Calculated properties

With GGA-PBEsol, we obtain for aluminum antimonide (+1.5% [001] uniaxial strain) a lowest optical-branch frequency at the BZ center (negative for an imaginary mode) of 308.5 cm^-1 and a mean electronic dielectric constant ε_∞ of 12.06. As measured, unstrained AlSb (F-43m) has an electronic permittivity of 10.24 (300 K). Calculations on Ga₃P₂As (Imm2) with LDA yield a heat of formation of -0.38 eV per atom. With GGA-PBE, we obtain for yttrium sesquichloride (C2/m) (biaxially strained by +1.2% in the (001) plane) (remark: doubtful) a lattice parameter along the a axis of 15.89 Å and a cell length c of 10.31 Å. As measured, Y2Cl3 (C2/m) has a = 15.144, b = 3.825, c = 10.077 Å (powder, Guinier X-ray diffraction, on the paper's own axes). With PBE+D3(BJ), we obtain for InGa3Se4 (P3m1) (-1.5% biaxial strain in the (0001) plane) an out-of-plane strain normal to (0001) of 0.921 %. Calculations on L12 Ni₃Fe (Pm3̄m) (biaxially strained by +2% in the (001) plane) with GGA-PBEsol (remark: doubtful) yield an average v_F of 2.844 10⁵ m/s. With GGA-PBE, we obtain for a sheet of In₆Se₅S (remark: doubtful) an E_vac − E_VBM of 5.96 eV. With GFN1-xTB (tight binding), we obtain for Ga₃PAs₂ (Cm) (-1% [010] uniaxial strain) a volume per atom of 23.4 Å3/atom. With SevenNet-0 (machine-learned potential), we obtain for TiGe2O6 (C222) (remark: without LO-TO splitting) a highest optical phonon frequency at Γ of 974 cm^-1. Calculations on TaMo2Cu2Al6 (Cm) (+1.6% biaxial strain in the (001) plane) with revTPSS yield an electronic DOS in a window of about ±0.4 eV centered on the Fermi energy of 0.445 states/eV per atom, an E_strained − E_unstrained of 4.634 meV per atom and an average in-plane stress (σ_xx + σ_yy)/2 (tensile > 0) of 3.095 GPa. With GGA-PBE, we obtain for GeSiO₄ (I4̄) an electron effective mass m* of 0.56 m₀. Calculations on HfSi₂O₆ (C222) (P = 4 GPa) with vdW-DF-C09 yield a volume per atom of 16.3 Å3/atom. With SCAN, we obtain for hexagonal boron nitride (+1.6% strain along [112̄0], no Poisson relaxation) an electron effective mass m* of 0.53 m₀. With rigid-ion Morse (force field), we obtain for BST50 (Amm2) (remark: doubtful) a volume per atom of 12.4 Å3/atom. With PBE+D3(BJ), we obtain for the bismuth vanadium carbide BiVC₂ (R3m) a lattice parameter along the a axis of 3.350 Å, a cell length c of 20.34 Å, a D_calc of 7.153 g/cm³ and an average nearest-neighbour interatomic distance of 2.016 Å. Calculations on intermetallic PtAg (Pm3̄m) with PET-OMat-S (machine-learned potential) yield a heat of formation of 0.16 eV per atom. Calculations on the potassium silver bromide KAgBr₂ (P3̄m1) (biaxially strained by +0.75% in the (0001) plane) with r²SCAN yield a computed minimum vertical band gap of 2.941 eV. Calculations on CoNiSi (F-43m) with GGA-PBE yield an electronic DOS in a window of about ±0.2 eV centered on the Fermi energy of 1.513 states/eV per atom, an average v_F of 1.984 10⁵ m/s, a spin polarization near the Fermi level of -63.08 % and a maximum spin magnetic moment on a single atom of 1.183 μB. With MACE-MPA-0 (machine-learned potential), we obtain for the tungsten molybdenum silicide W₂MoSi₆ (C222) (-1.5% strain along [001], no Poisson relaxation) (remark: without LO-TO splitting) a highest optical phonon frequency at Γ of 458 cm^-1. With HSE06@PBE, we obtain for the barium lead zirconium oxide BaPbZr₂O₆ (Amm2) (P = 9 GPa) a computed energy gap of 5.28 eV. With r²SCAN, we obtain for the indium gallium yttrium nitride In₂GaYN₄ (Pm) (P = 6 GPa) an electron effective mass m* of 0.15 m₀. With GGA-PBE, we obtain for intermetallic TaWMo (P3m1) a lattice parameter along the a axis of 4.536 Å, a cell length c of 2.796 Å, a D_calc of 15.36 g/cm³ and an average nearest-neighbour interatomic distance of 2.768 Å. With GFN1-xTB (tight binding), we obtain for HfSi₄C₃Ge₂ (I4̄m2) (remark: doubtful: it relaxed to a cell whose proportions differ from the given one's by over 8%) an electronic DOS in a window of about ±0.2 eV centered on the Fermi energy of 0.122 states/eV per atom, a Hill shear modulus of 45.58 GPa, an E_VRH of 122.4 GPa, an elastic stiffness constant C11 of 216.2 GPa, an elastic stiffness constant C12 of 101.1 GPa and an elastic stiffness constant C13 of 101.8 GPa. With GGA-PBEsol, we obtain for LiNbO3 (P21/c) (+1.5% uniaxial strain along [010]) a lattice parameter along the a axis of 6.143 Å, a lattice constant b of 8.314 Å, a cell length c of 9.390 Å, a D_calc of 4.096 g/cm³, an average nearest-neighbour interatomic distance of 1.905 Å and a shortest center-to-vertex distance in the Li coordination polyhedron of 1.905 Å. In experiments on unstrained LiNbO3 (R3c), the density is 4.635 g/cm³ (single crystal, near-stoichiometric composition). Calculations on the manganese iron bromide MnFeBr₆ (R3) (biaxially strained by +2.4% in the (0001) plane) with LDA yield a computed energy gap of 0.00 eV. Calculations on intermetallic Zr₄Al₃ (P6/mmm) (biaxially strained by +1.2% in the (0001) plane) with PW91 yield an electronic DOS in a window of about ±0.2 eV centered on the Fermi energy of 0.513 states/eV per atom. With GGA-PBE, we obtain for Ti2Si3C5 (P3m1) (-1% uniaxial strain along [0001]) (remark: doubtful) an electron effective mass m* of 0.91 m₀. With MACE-MPA-0 (machine-learned potential), we obtain for AgH₄GaO₄ (P2/m) (remark: doubtful: it includes the strain energy of another functional's geometry) a heat of formation of -1.12 eV per atom. With GGA-PBE, we obtain for cubic cesium lead fluoride (Pm3̄m) (biaxially strained by +1% in the (001) plane) an E_strained − E_unstrained of 0.906 meV per atom and an average in-plane stress (σ_xx + σ_yy)/2 (tensile > 0) of 0.843 GPa. Calculations on Na4AsBr (I4/mmm) (-2% biaxial strain in the (001) plane) with GGA-PBE yield a lowest optical-branch frequency at the BZ center (negative for an imaginary mode) of 10.80 cm^-1. With r²SCAN+rVV10, we obtain for graphite (carbon) (P6₃/mmc) a lowest optical-branch frequency at the BZ center (negative for an imaginary mode) of 48.44 cm^-1. With PET-OMAD-S+D3(BJ) (machine-learned potential), we obtain for Ga₂AlAs₂Sb (Cm) a lowest optical-branch frequency at the BZ center (negative for an imaginary mode) of 63.16 cm^-1. With GGA-PBE, we obtain for the lithium tantalum niobium oxide Li₂TaNbO₆ (R3̄) (P = 2 GPa) a volume per atom of 10.7 Å3/atom.